DFT results

r2SCAN+rVV10 run on Ba2MnCd3Sb4 in P3m1 finished: cell volume per atom = 31.6 A^3/atom
r2SCAN meta-GGA run on Dy4Rh5Bi4 in P-43m (remark: 4f moments left out) finished: net spin moment = 0.12 μB per atom
r2SCAN meta-GGA run on SrCuZn in Pnma finished: E_form = -0.12 eV atom⁻¹
r2SCAN+D4, averaged at 300 K run on AsOSbSe2 in P2_1/c finished: mean hole effective mass mh* = 0.92 m_e
HSE06 hybrid DFT run on BrLi10N3 in P-6m2 finished: net spin moment = 0.00 μB per atom
HSE06 hybrid DFT run on Ba2F6Mg in I4/mmm finished: calculated bandgap energy = 8.99 eV
r2SCAN meta-GGA run on L21 Ag2ErIn finished: cell volume per atom = 20.5 A^3/atom [measured: volume = 20.37 Å³/atom (diffraction)]
r2SCAN+rVV10 with independent particles and HSE06's gap, where absorption reaches 1 per μm run on Ag4I3Br in Pm-3m, gap: HSE06, wavelength: 589, thickness: 500 (remark: by direct transitions alone, 2.33 eV above the indirect gap) finished: threshold energy hν for an absorption coefficient of 1 per micron = 3.75 eV
r2SCAN meta-GGA run on Li2TiO3 in Imm2 (remark: without LO-TO splitting) finished: highest-frequency Γ mode without LO–TO splitting = 636 1/cm
r2SCAN meta-GGA run on CsBrF2 in P4/mmm finished: Fröhlich electron–LO-phonon coupling constant α for the conduction band = 7.25, Fröhlich hole–LO-phonon coupling constant α = 13.21, mode-averaged longitudinal polar-optical phonon energy = 21 meV, ε∞ (polaron model input) = 2.40, static relative permittivity εs entering the polaron model = 8.1
DFT (PBEsol) run on AlMgN3Si in Cc finished: cell volume per atom = 10.6 A^3/atom
DFT (PBE) run on La3Sn in Pm-3m finished: calculated bandgap energy = 0.00 eV
r2SCAN meta-GGA run on PaSe in C2/m finished: cell volume per atom = 24.4 A^3/atom
r2SCAN meta-GGA run on Al2LaRhZn2 in Cmmm finished: phonon-limited resistivity at 300 K along the most conductive direction (r2SCAN) = 23.47 μΩ·cm, ratio of the largest to the smallest principal resistivity calculated with r2SCAN = 1.06, electrical resistivity due to phonon scattering at 77 K, calculated with Ziman's formula and the r2SCAN functional = 4.06 μΩ·cm, temperature coefficient of the phonon-limited resistivity at 300 K in r2SCAN = 0.36 % per K, r2SCAN Drude scattering time τ at 300 K = 9.7 fs, plasma energy ħω_p (r2SCAN) = 4.59 eV
DFT (PBE) run on LiInO2 in I41/amd finished: cell volume per atom = 11.4 A^3/atom
HSE06 hybrid DFT run on BBeCu5F16Li in P-1 finished: calculated bandgap energy = 4.59 eV
HSE06 hybrid DFT run on K3Ca2SbO6 in C2/m finished: calculated bandgap energy = 4.51 eV
r2SCAN, from the optical spectrum run on PtAsS in P-6m2 finished: Drude plasma frequency = 1.94 eV
Boltzmann equation in r2SCAN+rVV10 run on GaS3Zr in P-3m1 finished: directionally averaged lattice thermal conductivity κL at 300 K from the r2SCAN phonon BTE = 13.26 W/(m K), lattice thermal conductivity along the least conductive direction at 300 K (BTE, r2SCAN) = 1.57 W/(m K), ratio of coherence conductivity κc to total lattice thermal conductivity κL at 300 K (BTE with the r2SCAN functional) = 1 %, mode-averaged phonon linewidth normalized by frequency at 300 K in r2SCAN with van der Waals corrections = 2.3 %, lattice thermal conductivity anisotropy κ_max/κ_min at 300 K (dispersion-corrected r2SCAN) = 12.2
r2SCAN meta-GGA run on LiMg2Pd2Sb2 in P-4m2 finished: net spin moment = 0.00 μB per atom
r2SCAN meta-GGA run on Cd5GaPd2 in I4/mcm finished: E_form = -0.19 eV atom⁻¹
r2SCAN meta-GGA run on AgCaLi in Pnma finished: net spin moment = 0.00 μB per atom
r2SCAN+rVV10 run on BiSBr (bismuth sulfobromide) in Pnma finished: ρ = 6.09 g/cm³, E_coh per atom = 2.98 eV atom⁻¹ [measured: density = 6.83 g/cm³ (298 K, X-ray)]
r2SCAN, averaged at 300 K run on B2O5Zn2 in P-1 finished: mean hole effective mass mh* = 6.20 m_e
r2SCAN, averaged at 300 K run on GaSe4TlZn in I-4 finished: mean hole effective mass mh* = 0.66 m_e
r2SCAN meta-GGA run on LiO4RbW in I-4 finished: E_form = -2.40 eV atom⁻¹
r2SCAN meta-GGA run on Mo4TaTi2 in R-3m finished: spectral width of the hyperbolic region = 0.00 eV, CIELAB chroma C*ab = 4, lightness L* = 82, a* (CIE 1976 L*a*b*) = 1, b* = 4, lowest of the three principal plasma energies = 4.99 eV
HSE06 hybrid DFT run on ClH2LaS2 in P2_1/m finished: calculated lowest direct bandgap = 3.77 eV
DD-r2SCANH with spin-orbit coupling run on LiGaRh4O8 in F-43m finished: DD-r2SCANH minimum direct gap minus fundamental gap = 0.00 eV
r2SCAN+rVV10 run on BaSSe in P-1 finished: ρ = 4.42 g/cm³, energy above the convex hull of competing phases = 18 meV atom⁻¹, E_coh per atom = 4.33 eV atom⁻¹
r2SCAN meta-GGA run on ordered Ga0.5Al0.5N in P3m1 finished: cell volume per atom = 10.9 A^3/atom
r2SCAN meta-GGA run on AlLiS6Si2 in Fdd2 finished: E_form = -0.98 eV atom⁻¹